When WSe2 (P63/mmc) is measured, the highest zone-centre phonon is 310 cm⁻¹ (resonant Raman scattering). 2H-WSe2 [P63/mmc] was studied in SCAN (remark: without LO-TO splitting), where its highest optical phonon frequency at Γ equals 310 cm-1.
Experiment gives NaNO2 (Imm2) a highest zone-centre phonon of 1327 cm⁻¹ (powder, Raman). NaNO2 [Imm2] was studied in BEEF-vdW (remark: without LO-TO splitting), where its highest optical phonon frequency at Γ equals 1306 cm-1.
Measurements on GaSb (F-43m) find a highest zone-centre phonon of 226 cm⁻¹ (by Raman scattering, on a bulk sample). Within AM05, zinc blende gallium(III) antimonide [F-43m, cubic] (remark: without LO-TO splitting) is found to have a highest optical phonon frequency at Γ of 218 cm-1.
In experiments on NaCl (Fm-3m), the highest zone-centre phonon is 164 cm⁻¹ (film, far-infrared transmission). rock-salt NaCl [Fm-3m] was studied in PET-MAD, harmonic, on a structure that the potential relaxed and DFT didn't (remark: without LO-TO splitting), where its highest optical phonon frequency at Γ equals 173 cm-1.
Experiment gives KHF2 (I4/mcm) a highest zone-centre phonon of 1450 cm⁻¹ (infrared absorption between 90 and 293 K). Within PET-MAD, harmonic, on a structure that the potential relaxed and DFT didn't, alpha-potassium hydrogen fluoride [I4/mcm, tetragonal] (remark: without LO-TO splitting) is found to have a highest optical phonon frequency at Γ of 1504 cm-1.
In the lab, MgF2 (P42/mnm) shows a highest zone-centre phonon of 511.2 cm⁻¹ (rutile, single crystal, 300 K, Raman spectroscopy). tetragonal magnesium difluoride was studied in DFT (r2SCAN) (remark: without LO-TO splitting), where its highest optical phonon frequency at Γ equals 517 cm-1.
In the lab, YbS (Fm-3m) shows a zone-centre TO phonon of 203 cm⁻¹ (77 K, IR). NaCl-type ytterbium(II) sulfide was studied in RPBE (remark: without LO-TO splitting), where its highest optical phonon frequency at Γ equals 195 cm-1.
Within LAK, rubidium hexafluorozirconate (Rb2ZrF6) [P-3m1, trigonal] (remark: without LO-TO splitting) is found to have a highest optical phonon frequency at Γ of 574 cm-1.
In the lab, PbMoO4 (I41/a) shows a highest zone-centre phonon of 876 cm⁻¹ (tetragonal wulfenite, powder, Raman spectroscopy). Within RPBE, wulfenite (lead(II) molybdate) (remark: without LO-TO splitting) is found to have a highest optical phonon frequency at Γ of 848 cm-1.
In the lab, BaF2 (Fm-3m) shows a highest zone-centre phonon of 240.9 cm⁻¹ (fluorite, single crystal, 300 K, Raman spectroscopy). frankdicksonite (barium difluoride) was studied in r2SCAN+rVV10 (remark: without LO-TO splitting), where its highest optical phonon frequency at Γ equals 249 cm-1.
As measured, Ca(OH)2 (P-3m1) has a highest zone-centre phonon of 3620 cm⁻¹ (Raman spectroscopy). portlandite hydrated lime was studied in PBE+D3 (remark: without LO-TO splitting), where its highest optical phonon frequency at Γ equals 3696 cm-1.
When InP (F-43m) is measured, the highest zone-centre phonon is 305 cm⁻¹ (zinc blende, single crystal, 300 K, Raman scattering). Within B3LYP, zinc blende indium(III) phosphide (remark: without LO-TO splitting) is found to have a highest optical phonon frequency at Γ of 287 cm-1.
α-sodium iridate was studied in PBE0 (remark: without LO-TO splitting), where its highest optical phonon frequency at Γ equals 592 cm-1.
CuBa2TeO6 [C2/m, monoclinic] was studied in rev-vdW-DF2 (remark: without LO-TO splitting), where its highest optical phonon frequency at Γ equals 638 cm-1.
In the lab, TiYO3 (Pnma) shows a highest zone-centre phonon of 650 cm⁻¹ (single crystal, 80 K, polarized Raman scattering). Within hybrid DFT (HSE06), perovskite TiYO3 (remark: without LO-TO splitting) is found to have a highest optical phonon frequency at Γ of 675 cm-1.
Experiment gives Bi2Te3 (R-3m) a highest zone-centre phonon of 134 cm⁻¹ (single crystal, 298 K, A1g Raman mode, bulk, Raman spectroscopy). rhombohedral Bi2Te3 [R-3m] was studied in HSE06+D3 (remark: without LO-TO splitting), where its highest optical phonon frequency at Γ equals 154 cm-1.